Ti$_2$CrMoAl$_{12}$ in P4/mmm; PET-OMat-S (machine-learned potential); single-crystal elastic constant C44: 90.21 GPa; ν$_H$: 0.204; speed of sound (longitudinal, polycrystalline): 7.497 km/s; aggregate shear-wave velocity V$_S$: 4.573 km/s; Debye temperature from elastic constants: 606.3 K
ordered In$_{0.5}$Ga$_{0.25}$Al$_{0.25}$Sb in P-42m; MACE-MPA-0 (machine-learned potential); single-crystal elastic constant C44: 28.60 GPa; ν$_H$: 0.303; empirically predicted hardness H$_V$: 3.130 GPa; speed of sound (longitudinal, polycrystalline): 3.779 km/s; aggregate shear-wave velocity V$_S$: 2.008 km/s; Debye temperature from elastic constants: 208.6 K
ordered Sn$_{0.8}$Si$_{0.2}$ in R-3m; PBEsol; single-crystal elastic constant C44: 23.29 GPa; ν$_H$: 0.281; empirically predicted hardness H$_V$: 3.649 GPa; speed of sound (longitudinal, polycrystalline): 3.880 km/s; aggregate shear-wave velocity V$_S$: 2.140 km/s; Debye temperature from elastic constants: 224.4 K
AuAgSn$_2$ in P3m1; SevenNet-l3i5 (machine-learned potential); single-crystal elastic constant C44: 17.18 GPa; ν$_H$: 0.407; speed of sound (longitudinal, polycrystalline): 2.896 km/s; aggregate shear-wave velocity V$_S$: 1.144 km/s; Debye temperature from elastic constants: 134.1 K
ordered Sc$_{0.8}$Ga$_{0.2}$N in R-3m; PET-OMAD-S (machine-learned potential); single-crystal elastic constant C44: 98.89 GPa; ν$_H$: 0.242; speed of sound (longitudinal, polycrystalline): 8.477 km/s; aggregate shear-wave velocity V$_S$: 4.943 km/s; Debye temperature from elastic constants: 738.9 K
Al4P3As in P-4m2; GFN1-xTB (tight binding); single-crystal elastic constant C44: 45.74 GPa; ν$_H$: 0.284; empirically predicted hardness H$_V$: 5.310 GPa; speed of sound (longitudinal, polycrystalline): 6.610 km/s; aggregate shear-wave velocity V$_S$: 3.630 km/s; Debye temperature from elastic constants: 433.6 K
Ga$_3$Al$_3$PAs$_5$ in P3m1; GFN1-xTB (tight binding); single-crystal elastic constant C44: 24.57 GPa
ordered YAl$_{2.5}$In$_{0.5}$ in I4/mmm; MACE-MPA-0 (machine-learned potential); single-crystal elastic constant C44: 58.00 GPa; ν$_H$: 0.203; speed of sound (longitudinal, polycrystalline): 5.563 km/s; aggregate shear-wave velocity V$_S$: 3.398 km/s; Debye temperature from elastic constants: 409.2 K
wurtzite HgSe, on the lattice of CdSe; PBE+D3(BJ) (remark: doubtful); single-crystal elastic constant C44: 8.45 GPa; ν$_H$: 0.424; speed of sound (longitudinal, polycrystalline): 2.924 km/s; aggregate shear-wave velocity V$_S$: 1.062 km/s; Debye temperature from elastic constants: 117.1 K [observed: unstrained HgSe (F-43m): Poisson's ratio = 0.361 (isotropic average of measured elastic constants), Debye temperature = 151 K]
In3AlN4 in P3m1; GFN1-xTB (tight binding); single-crystal elastic constant C44: 24.64 GPa
Hf$_3$Co$_3$GeSi$_2$ in P-62m; SevenNet-0 (machine-learned potential); single-crystal elastic constant C44: 71.72 GPa; ν$_H$: 0.355; speed of sound (longitudinal, polycrystalline): 4.758 km/s; aggregate shear-wave velocity V$_S$: 2.256 km/s; Debye temperature from elastic constants: 308.1 K
ordered Sn$_{0.5}$Ge$_{0.5}$S$_{0.5}$Se$_{0.5}$ in R3m; LDA; single-crystal elastic constant C44: 41.91 GPa; ν$_H$: 0.245; speed of sound (longitudinal, polycrystalline): 4.084 km/s; aggregate shear-wave velocity V$_S$: 2.372 km/s; Debye temperature from elastic constants: 278.3 K
MnFe2 in P-3m1; MEAM (force field); single-crystal elastic constant C44: 31.50 GPa; ν$_H$: 0.382; speed of sound (longitudinal, polycrystalline): 5.277 km/s; aggregate shear-wave velocity V$_S$: 2.308 km/s; Debye temperature from elastic constants: 339.2 K
ordered NaTa$_{0.5}$Nb$_{0.5}$O$_3$ in R3; MACE-MPA-0 (machine-learned potential); single-crystal elastic constant C44: 47.47 GPa; ν$_H$: 0.278; speed of sound (longitudinal, polycrystalline): 5.807 km/s; aggregate shear-wave velocity V$_S$: 3.220 km/s; Debye temperature from elastic constants: 461.3 K
Fe$_2$PtNi in R3m; EAM (force field); single-crystal elastic constant C44: 42.04 GPa; ν$_H$: 0.368; speed of sound (longitudinal, polycrystalline): 4.089 km/s; aggregate shear-wave velocity V$_S$: 1.869 km/s; Debye temperature from elastic constants: 273.3 K
GaSc5N6 in P-3m1; MACE-MPA-0 (machine-learned potential); single-crystal elastic constant C44: 121.0 GPa
alpha-cristobalite SiO2 in P41212; rigid-ion Morse (force field); single-crystal elastic constant C44: 69.63 GPa; ν$_H$: -0.144; speed of sound (longitudinal, polycrystalline): 5.259 km/s; aggregate shear-wave velocity V$_S$: 3.946 km/s; Debye temperature from elastic constants: 532.9 K [observed: C44 = 67.2 GPa (Brillouin scattering), Poisson's ratio = -0.169 (alpha cristobalite), Debye temperature = 475 K (α-cristobalite, calorimetric, low-temperature limit, approximate); SiO2 (amorphous): longitudinal speed of sound = 5968 m/s (293 K), transverse speed of sound = 3764 m/s (293 K, fused silica)]
CsGeI$_3$ in R3m; PBEsol+D3(BJ) (remark: doubtful: this method may have relaxed the cell to another structure than the given one); single-crystal elastic constant C44: 20.64 GPa; ν$_H$: 0.246; speed of sound (longitudinal, polycrystalline): 2.970 km/s; aggregate shear-wave velocity V$_S$: 1.725 km/s; Debye temperature from elastic constants: 169.8 K
MoGeSi in I4mm; MACE-MPA-0 (machine-learned potential); single-crystal elastic constant C44: 127.5 GPa
B2 CoAl; PBEsol; single-crystal elastic constant C44: 152.4 GPa; ν$_H$: 0.246; speed of sound (longitudinal, polycrystalline): 7.458 km/s; aggregate shear-wave velocity V$_S$: 4.329 km/s; Debye temperature from elastic constants: 638.5 K [observed: Debye temperature = 630 K (calorimetric, adiabatic low-temperature calorimetry)]
ScAlO3 in R3c; SevenNet-0 (machine-learned potential); single-crystal elastic constant C44: 95.63 GPa; ν$_H$: 0.281; speed of sound (longitudinal, polycrystalline): 8.849 km/s; aggregate shear-wave velocity V$_S$: 4.885 km/s; Debye temperature from elastic constants: 750.8 K [observed: ScAlO3 (perovskite, Pnma): longitudinal speed of sound = 10.08 km/s (isotropic aggregate), transverse speed of sound = 5.72 km/s (isotropic aggregate value)]
ordered InAs$_{0.5}$Sb$_{0.5}$ in P3m1; SevenNet-l3i5 (machine-learned potential); single-crystal elastic constant C44: 14.36 GPa; ν$_H$: 0.332; empirically predicted hardness H$_V$: 2.381 GPa; speed of sound (longitudinal, polycrystalline): 3.423 km/s; aggregate shear-wave velocity V$_S$: 1.715 km/s; Debye temperature from elastic constants: 178.5 K
ZrPdAuIn in P4mm; PET-OMat-S (machine-learned potential); single-crystal elastic constant C44: 11.71 GPa; ν$_H$: 0.389; speed of sound (longitudinal, polycrystalline): 3.309 km/s; aggregate shear-wave velocity V$_S$: 1.409 km/s; Debye temperature from elastic constants: 175.2 K
TiN, on the lattice of GaN; PBEsol; single-crystal elastic constant C44: 168.9 GPa; ν$_H$: 0.223; speed of sound (longitudinal, polycrystalline): 10.01 km/s; aggregate shear-wave velocity V$_S$: 5.976 km/s; Debye temperature from elastic constants: 932.6 K [observed: unstrained TiN (B1, Fm-3m): Debye temperature = 636 K (calorimetric, computed per mole of metal atoms only, low-temperature specific heat); unstrained TiN (Fm-3m): Poisson's ratio = 0.25, longitudinal speed of sound = 9.4 km/s (Brillouin scattering), transverse speed of sound = 5.72 km/s (Brillouin scattering); unstrained TiN (cubic, Fm-3m): C44 = 163 GPa]